Calculated properties

[DFT-PBEsol] ZnSi2O5 in C2/c, monoclinic: formation enthalpy = -2.39 eV per atom
[PBEsol+SOC] CrMoN2 in P4/mmm, tetragonal, under 6 GPa: magnetization M = 0.45 μ_B/atom
[LAK] monoclinic zirconium oxide in P21/c, monoclinic, +1.5% shear deformation between [010] and [100]: computed bandgap = 4.33 eV [observed: unstrained ZrO2 (monoclinic, P21/c): band gap 5.83 eV (direct)]
[DFT-HSE06] BaAs2O6 in C2/c, -1.5% uniaxial strain along [001]: average volume per atom = 14.2 Å3/atom
[PET-OMAD-S (machine-learned potential)] Hg2Be2SeTe3 in P3m1, trigonal: formation enthalpy = -0.20 eV per atom
[PET-OMat-S (machine-learned potential)] AlGa3AsSb3 in P3m1, trigonal: G_VRH = 28.47 GPa, Hill-averaged Young's modulus = 71.08 GPa, Poisson's ratio from the Hill-averaged bulk and shear moduli = 0.248, Vickers hardness predicted by an empirical model = 4.299 GPa, isotropic aggregate VP = 4.161 km/s, polycrystalline shear wave velocity = 2.408 km/s
[DFT-HSE06] Ba2Lu2Se5 in Ima2, orthorhombic: computed bandgap = 2.58 eV
[DFT (LDA)] UHg2 in P6/mmm, +3.6% biaxial strain in the (0001) plane, other dimensions held: magnetization M = 1.05 μ_B/atom
[DFT-PBEsol] monoclinic scandium oxide fluoride in P21/c, monoclinic, +2% (001) biaxial strain, out-of-plane dimension fixed (remark: doubtful): harmonic average of the effective mass of holes over crystal directions = 1.593 m₀
[PET-OMat-S (machine-learned potential)] Rh4NiCu in P3m1, trigonal, -1.6% [0001] uniaxial strain: average volume per atom = 13.3 Å3/atom
[mBEEF] Fe4PtPd in F-43m, cubic, moments aligned in the same direction (remark: doubtful): degree of spin polarisation around EF = -54.03 %
[DFT-PBEsol] Pu2Rh2In in P4/mbm, +4.5% shear strain between [110] and [001]: magnetization M = 1.96 μ_B/atom
[DFT-HSE06] Co2VSi2 in I4/mmm, tetragonal: Poisson's ratio from the Hill-averaged bulk and shear moduli = 0.313, isotropic aggregate VP = 7.304 km/s, polycrystalline shear wave velocity = 3.812 km/s, ΘD (elastic) = 556.0 K
[DFT-HSE06] MgZnHg2SeTe3 in Aem2, orthorhombic: computed bandgap = 1.00 eV
[DFT-PBEsol] vanadium monotelluride (VTe) in Cmcm, orthorhombic, +1% (001) biaxial strain: highest spin magnetic moment among all atomic sites = 1.808 μ_B, ΔE vs. the undeformed cell = 1.179 meV atom⁻¹, mean in-plane stress σ∥ (positive = tensile) = 0.965 GPa
[MACE-MPA-0 (machine-learned potential)] BaSr2Co3O6 in C2, monoclinic: average volume per atom = 16.1 Å3/atom
[CHGNet 0.3.0 (machine-learned potential)] beryllium diphosphide (BeP2) in P21/c, monoclinic, +1% (010) biaxial strain: ΔE vs. the undeformed cell = 1.241 meV atom⁻¹, mean in-plane stress σ∥ (positive = tensile) = 1.037 GPa
[DFT-r2SCAN] WC-type molybdenum monophosphide, +2% (11-20) biaxial strain: DOS within ~0.2 eV of EF = 0.383 states/eV per atom, ⟨vF⟩ = 6.247 10⁵ m/s, ΔE vs. the undeformed cell = 17.14 meV atom⁻¹, mean in-plane stress σ∥ (positive = tensile) = 9.285 GPa
[DFT-PBEsol] TiVO4 in C2/m, monoclinic: formation enthalpy = -2.79 eV per atom
[DFT-PBEsol] Sr2ErPt4Ga3 in P-4m2, tetragonal: DOS within ~0.2 eV of EF = 1.017 states/eV per atom, degree of spin polarisation around EF = -50.24 %, highest spin magnetic moment among all atomic sites = 2.556 μ_B
[DFT-HSE06] AuNi2InSn4 in P-3m1, trigonal, -1% (11-20) biaxial strain: DOS within ~0.2 eV of EF = 0.349 states/eV per atom, ΔE vs. the undeformed cell = 2.289 meV atom⁻¹, mean in-plane stress σ∥ (positive = tensile) = -1.734 GPa
[PET-OMat-S+D3(BJ) (machine-learned potential)] Ba3ZrTi2O9 in Amm2, -1% biaxial strain in the (001) plane: average volume per atom = 13.4 Å3/atom
[DFT-PBEsol] FeCoNi3 in Imm2, orthorhombic: average volume per atom = 10.5 Å3/atom
[rev-vdW-DF2] SrAlGeH in P3m1, trigonal, +2% (10-10) biaxial strain (remark: without LO-TO splitting): highest-frequency Γ mode without LO–TO splitting = 1192 cm⁻¹ [observed: unstrained SrAlGeH (P3m1): highest zone-centre phonon 1220 cm⁻¹ (powder, FT-IR absorption in a KBr pellet)]